1. scheelite europium orthovanadate: r2SCAN (remark: without LO-TO splitting) highest zone-center phonon frequency 837 cm⁻¹ [experimental value: EuVO4 (I41/amd): highest zone-centre phonon = 871 cm⁻¹ (Raman)]
2. ordered FeSe0.5S0.5 [P4mm]: r2SCAN+rVV10 (remark: without LO-TO splitting) highest zone-center phonon frequency 335 cm⁻¹
3. Nb13LiO33 [C2/m]: r2SCAN (remark: has imaginary modes; without LO-TO splitting) highest zone-center phonon frequency 1012 cm⁻¹
4. InMg2BiO6 [R3]: r2SCAN (remark: without LO-TO splitting) highest zone-center phonon frequency 624 cm⁻¹
5. ordered Mg0.75Hg0.25O [Pmn21]: r2SCAN (remark: without LO-TO splitting) highest zone-center phonon frequency 578 cm⁻¹
6. Gd3RbF10 [P63mc]: r2SCAN (remark: without LO-TO splitting) highest zone-center phonon frequency 524 cm⁻¹
7. C4H2N3O4Rb [P21/c]: r2SCAN+rVV10 (remark: without LO-TO splitting) highest zone-center phonon frequency 3044 cm⁻¹
8. AgMgInSe3 [Cm]: r2SCAN+rVV10 (remark: without LO-TO splitting) highest zone-center phonon frequency 301 cm⁻¹
9. VLa3O6 [Cmc21]: r2SCAN+U (remark: without LO-TO splitting) highest zone-center phonon frequency 639 cm⁻¹
10. V2Ba3S7 [P63]: r2SCAN+rVV10 (remark: without LO-TO splitting) highest zone-center phonon frequency 500 cm⁻¹
11. defect chalcopyrite cadmium thioaluminate: r2SCAN (remark: without LO-TO splitting) highest zone-center phonon frequency 449 cm⁻¹ [experimental value: highest zone-centre phonon = 447 cm⁻¹ (at room temperature, by Raman scattering, on a single crystal)]
12. A15 triniobium aluminide: r2SCAN (remark: has imaginary modes; without LO-TO splitting) highest zone-center phonon frequency 297 cm⁻¹
13. Sr3ZnCoO6 [C2/c]: r2SCAN+U (remark: without LO-TO splitting) highest zone-center phonon frequency 606 cm⁻¹
14. ordered Mg0.5Zn0.5Ag [Fm-3m]: r2SCAN (remark: without LO-TO splitting) highest zone-center phonon frequency 242 cm⁻¹
15. CaNa6I8 [Fm-3m]: r2SCAN+rVV10 (remark: without LO-TO splitting) highest zone-center phonon frequency 196 cm⁻¹
16. Y3FeO6 [Cmc21]: r2SCAN+U (remark: without LO-TO splitting) highest zone-center phonon frequency 668 cm⁻¹
17. IrYBa2O6 [Fm-3m]: r2SCAN (remark: without LO-TO splitting) highest zone-center phonon frequency 779 cm⁻¹
18. ZnMnAsO6 [P-31c]: r2SCAN+U (remark: without LO-TO splitting) highest zone-center phonon frequency 702 cm⁻¹
19. lithium hexafluoromanganate(IV) [P-3m1]: r2SCAN+U (remark: without LO-TO splitting) highest zone-center phonon frequency 693 cm⁻¹
20. CaAu2Ge2 [I4/mmm]: r2SCAN (remark: without LO-TO splitting) highest zone-center phonon frequency 251 cm⁻¹
21. Rb2MnO3 [Cmcm]: r2SCAN+U (remark: without LO-TO splitting) highest zone-center phonon frequency 701 cm⁻¹
22. NiNb2O6 [P321]: r2SCAN+U (remark: without LO-TO splitting) highest zone-center phonon frequency 867 cm⁻¹ [experimental value: NiNb2O6 (columbite, orthorhombic, Pbcn): highest zone-centre phonon = 882 cm⁻¹ (powder, 300 K, micro-Raman)]
23. bismuth tetratitanate [C2/m]: r2SCAN (remark: has imaginary modes; without LO-TO splitting) highest zone-center phonon frequency 897 cm⁻¹
24. BaNi2P2O8 [R-3]: PBEsol+U (remark: without LO-TO splitting) highest zone-center phonon frequency 1138 cm⁻¹
25. TiGeTe4 [Cmc21]: r2SCAN+rVV10 (remark: without LO-TO splitting) highest zone-center phonon frequency 271 cm⁻¹
26. RuYNaH6 [F-43m]: r2SCAN (remark: without LO-TO splitting) highest zone-center phonon frequency 1892 cm⁻¹
27. YMgRh4In2 [P4/mmm]: r2SCAN (remark: without LO-TO splitting) highest zone-center phonon frequency 275 cm⁻¹
28. Cu3RbSe2 [P-3m1]: r2SCAN+rVV10 (remark: without LO-TO splitting) highest zone-center phonon frequency 341 cm⁻¹
29. rubidium selenate [Pnma]: r2SCAN (remark: without LO-TO splitting) highest zone-center phonon frequency 892 cm⁻¹
30. AgYSrTeSe2 [Cmcm]: r2SCAN+rVV10 (remark: without LO-TO splitting) highest zone-center phonon frequency 193 cm⁻¹
31. GaDy3O6 [Cmc21]: r2SCAN (remark: without LO-TO splitting) highest zone-center phonon frequency 677 cm⁻¹
32. mullite-type Al4Bi2O9: r2SCAN (remark: without LO-TO splitting) highest zone-center phonon frequency 926 cm⁻¹ [experimental value: highest zone-centre phonon = 922 cm⁻¹ (powder, FTIR absorption peak)]